{"compound": "CrTe2I", "space_group": "C2/m", "method": "r2SCAN+D3(BJ)", "lattice constant a [Å]": 13.60, "lattice constant b [Å]": 3.948, "lattice constant c [Å]": 9.476}
{"compound": "SrRu2GeP", "space_group": "I4mm", "method": "DFT (r2SCAN)", "lattice constant a [Å]": 4.167, "lattice constant c [Å]": 10.63}
{"compound": "HfVS2Se2", "space_group": "Pm", "method": "r2SCAN+D3(BJ)", "lattice constant a [Å]": 5.963, "lattice constant b [Å]": 3.518, "lattice constant c [Å]": 6.101, "density [g/cm³]": 5.858, "mean distance to the nearest neighbour [Å]": 2.465, "β of the conventional cell [°]": 90.14}
{"compound": "InGa2Al3Sb6", "space_group": "Cm", "system": "Hg substituting for Ga (site 2 of 2), 1 in 6", "method": "DFT (r2SCAN)", "lattice constant a [Å]": 14.63, "lattice constant b [Å]": 4.417, "lattice constant c [Å]": 12.47, "mean distance from the doped site to its 4 nearest neighbours [Å]": 2.770, "change in volume per atom [%]": 0.790}
{"compound": "Sn3O4", "space_group": "P21/c", "method": "r2SCAN+D3(BJ)", "lattice constant a [Å]": 8.158, "lattice constant b [Å]": 4.850, "lattice constant c [Å]": 5.755, "β of the conventional cell [°]": 94.82}
{"compound": "Ag2Cu2Al", "space_group": "P3m1", "method": "DFT (r2SCAN)", "lattice constant a [Å]": 2.799, "lattice constant c [Å]": 21.62}
{"compound": "thallium hexafluorogermanate", "space_group": "Fm-3m", "method": "DFT (r2SCAN)", "lattice constant a [Å]": 8.498}
{"compound": "ZrWMo2S8", "space_group": "P-6m2", "system": "iron-for-molybdenum substitution, sublattice concentration 1/6", "method": "r2SCAN+rVV10", "lattice constant a [Å]": 3.270, "lattice constant c [Å]": 24.62, "mean distance from the doped site to its 6 nearest neighbours [Å]": 2.335, "change in volume per atom [%]": -0.392}
{"compound": "MnZn", "space_group": "Pm-3m", "method": "DFT (PBEsol)", "lattice constant a [Å]": 2.942, "density [g/cm³]": 7.849, "mean distance to the nearest neighbour [Å]": 2.548, "mean distance from Zn to its 8 nearest neighbours [Å]": 2.548, "experiment": "a = 3.07 Å (diffraction)"}
{"compound": "Zn3Al2Sn3N8", "space_group": "P-4", "system": "gallium-for-aluminum substitution (site 2 of 2), sublattice concentration 1/4", "method": "DFT (r2SCAN)", "lattice constant a [Å]": 4.676, "lattice constant c [Å]": 9.324, "mean distance from the doped site to its 4 nearest neighbours [Å]": 1.958, "change in volume per atom [%]": 0.560}
{"compound": "disilver carbonate", "space_group": "P-6", "system": "germanium-for-carbon substitution (site 3 of 3), sublattice concentration 1/6", "method": "DFT (r2SCAN)", "lattice constant a [Å]": 9.249, "lattice constant c [Å]": 3.214, "mean distance from the doped site to its 3 nearest neighbours [Å]": 1.698, "change in volume per atom [%]": 2.260}
{"compound": "Ta2WCN2", "space_group": "P1", "system": "sulfur-for-nitrogen substitution (site 2 of 2), sublattice concentration 1/12", "method": "DFT (r2SCAN)", "lattice constant a [Å]": 2.904, "lattice constant b [Å]": 5.227, "lattice constant c [Å]": 5.276, "mean distance from the doped site to its 5 nearest neighbours [Å]": 2.323, "change in volume per atom [%]": 2.753}